Calculated properties

Formula, Symmetry, Functional, Largest single-site spin moment (m_max) [Bohr magnetons], observed
BaMnSb2, I4/mmm, HSE06, 4.339, "ordered moment = 3.95 μB (for Mn, at 4 K, by neutron diffraction, on a single crystal)"